Computed values

With DFT (r2SCAN), we obtain for Mg2Ac4Ni2O11N [Pm] (far pair) a shortest distance between the two N atoms of 4.829 Å.

Calculations on a neutral missing Cs atom (V_Cs) in elpasolite BiNaCs2Cl6 (supercell of 30 atoms) with DFT (PBEsol) yield a net spin moment of the cell of 0.995 μB and a largest spin moment on one atom of 0.056 μB.

Calculations on the (11-20) face of ScInO3 [R3m] (5.1 Å thick film) with DFT (r2SCAN) yield a mean distance to the nearest neighbour of 2.000 Å, a distance between the film's outermost nuclei of 4.512 Å and a shortest distance between two atoms of 1.897 Å.

Calculations on a thin (0001)-oriented layer of Ga2Mn2Si (slab thickness of about 10 Å, indexed in the ordered cell, Ga atoms nearest the surface replaced with Pb) with DFT (r2SCAN) yield a density of states within about 0.2 eV of the Fermi level of 0.581 states/eV per atom, a spin polarisation near the Fermi level of -58.70 % and a largest spin moment on one atom of 3.201 μB.

With hybrid DFT (HSE06), we obtain for Cu substituting for Mg in MgHgO2 [R-3m] (1 in 13) (remark: doubtful: it includes the strain energy of another functional's geometry) a substitution energy of 4.85 eV.

With DFT (r2SCAN), we obtain for Fe2Si [P-3m1] (remark: doubtful) a lattice constant a of 3.904 Å and a lattice constant c of 4.821 Å. Experimentally, it has a = 4.052 Å (hexagonal).

With DSH, we obtain for TlFrCl3 [R-3] (remark: doubtful) a calculated widest gap near the Fermi level of 2.404 eV.

With HISS, we obtain for the (100) surface of EuI2 [Pnma] (12.1 Å film) an ionization energy of 6.36 eV.

Calculations on the (101) face of Mo4Ta5Hf [P4/mmm] (9.5 Å thick film) with HISS yield a density of states within about 0.2 eV of the Fermi level of 0.711 states/eV per atom.

Calculations on the (110) face of In4NiSr [Cmcm] (12.9 Å thick film) with r2SCAN+rVV10 yield a surface energy of 1.00 J/m2.

With hybrid DFT (HSE06), we obtain for the (010) face of ordered Cd0.25Zn0.75Te [Cm] (10.9 Å thick film) a surface energy of 0.25 J/m2.

With DFT (r2SCAN), we obtain for Ag2BaSiSTe3 [P1] a calculated widest gap near the Fermi level of 0.757 eV and a calculated gap between filled and empty levels of 0.757 eV.

With r2SCAN+SOC, we obtain for Sn incorporated on the Al sublattice (Sn_Al) in AlGaCu4TiSc [P4/mmm] (on 1 of 4 sublattice sites) a density of states within about 0.4 eV of the Fermi level of 0.300 states/eV per atom.

Calculations on Ta4Nb4Mo [I4/mmm] with DFT (r2SCAN) yield a density of states within about 0.2 eV of the Fermi level of 1.187 states/eV per atom.

With hybrid DFT (HSE06), we obtain for W incorporated on the Mo sublattice (W_Mo) in NiRu3Mo2 [P-6m2] (W doping level: 25%) (remark: doubtful) a net spin moment of the cell of 2.266 μB and a largest spin moment on one atom of 0.997 μB.

With DFT (PBEsol), we obtain for the (10-10) face of InCuSc [P-62m] (19.0 Å thick film) a surface energy of 1.60 J/m2.

Calculations on a neutral missing Sb atom (V_Sb) (site 4 of 4) in NiFeSb6 [C2/m] (32-atom host supercell, chemical potentials taken from the elemental phases) with vdW-DF2 (remark: doubtful: it includes the strain energy of another functional's geometry) yield a defect formation energy of 1.04 eV.

With hybrid DFT (HSE06), we obtain for the (11-20) surface of TiTaNb2C3 [R3m] (4.7 Å film) a work function of 3.69 eV.

Calculations on Mo incorporated on the vanadium sublattice (Mo_V) in B-V2O5 (on 1 of 12 sublattice sites) with DFT (PBEsol) yield a calculated widest gap near the Fermi level of 1.364 eV and a calculated gap between filled and empty levels of 0.000 eV. As measured, undoped V2O5 (Pmmn) has an optical gap of 2.31 eV (powder, diffuse reflectance).

With PBEsol+DMFT, we obtain for a thin (10-10)-oriented layer of GaMn3 (~9 Å thick, outermost Ga replaced by Al) a largest lasting moment of a d shell in the paramagnet of 2.086 μB and a largest instantaneous moment of a d shell of 2.769 μB.

Calculations on the (001) face of NbCaO3 [Pnma] (10.9 Å thick film) with hybrid DFT (HSE06) yield a density of states within about 0.2 eV of the Fermi level of 0.251 states/eV per atom.

With DFT (PBEsol), we obtain for PdPtTe4 [C2/m] (remark: without LO-TO splitting) a top optical phonon of 185 cm-1.

Calculations on Ba3O2 [I41md] with DFT (PBEsol) yield a calculated band gap of 0.00 eV.

Calculations on the (100) face of GaAu5Sr [I-4m2] (7.1 Å thick film) with hybrid DFT (HSE06) (remark: doubtful: it includes the strain energy of another functional's geometry) yield a surface energy of 0.78 J/m2.